- In2Te2BrI (space group Cm): DFT-LDA (remark: without LO-TO splitting) highest Γ-point phonon frequency 223 cm^-1
- AgCu2PS4 (space group Pmn21), -0.8% biaxial strain in the (001) plane: GGA-PBEsol (remark: without LO-TO splitting) highest Γ-point phonon frequency 499 cm^-1
- K2SbO3F (space group I4mm): SevenNet-0 (machine-learned potential) (remark: without LO-TO splitting) highest Γ-point phonon frequency 678 cm^-1
- BeMn2O8 (space group P-3m1): rVV10 (remark: without LO-TO splitting) highest Γ-point phonon frequency 989 cm^-1
- HfPd5 (space group Cmmm): r²SCAN (remark: without LO-TO splitting) highest Γ-point phonon frequency 201 cm^-1
- Ca3Hg2P4 (space group C2/m), on the lattice of Ca3Zn2P4: SevenNet-0 (machine-learned potential) (remark: without LO-TO splitting) highest Γ-point phonon frequency 398 cm^-1
- CsZn4BiAs2 (space group P4/mmm): HSE (remark: without LO-TO splitting) highest Γ-point phonon frequency 217 cm^-1
- Be3ZnS3Se (space group P3m1): r²SCAN (remark: without LO-TO splitting) highest Γ-point phonon frequency 629 cm^-1
- Ti2Pt2SnSi (space group R3m): GGA-PBEsol (remark: without LO-TO splitting) highest Γ-point phonon frequency 320 cm^-1
- Nb2NiSi2 (space group P4/mbm): PET-OMat-S (machine-learned potential) (remark: without LO-TO splitting) highest Γ-point phonon frequency 495 cm^-1
- CdI2-type vanadium ditelluride, -4.5% biaxial strain in the (0001) plane: HSE06+D3(BJ) (remark: without LO-TO splitting) highest Γ-point phonon frequency 278 cm^-1
- FeMn2Pt (space group P4/mmm): PET-OMat-S (machine-learned potential) (remark: without LO-TO splitting) highest Γ-point phonon frequency 244 cm^-1
- Pb3CdS2Se2 (space group R-3m): MACE-MPA-0 (machine-learned potential) (remark: without LO-TO splitting) highest Γ-point phonon frequency 239 cm^-1
- In4GaAsSb4 (space group Imm2), at 3 GPa: GGA-PBEsol (remark: without LO-TO splitting) highest Γ-point phonon frequency 218 cm^-1
- TiV2Mn3 (space group P4/mmm), on the lattice of TiNb2Mn3: GGA-PBEsol (remark: doubtful; without LO-TO splitting) highest Γ-point phonon frequency 289 cm^-1
- B8 aluminum arsenide: DFT-LDA (remark: without LO-TO splitting) highest Γ-point phonon frequency 395 cm^-1; vs measured: AlAs (zinc blende, F-43m): highest zone-centre phonon 363 cm⁻¹ (Raman)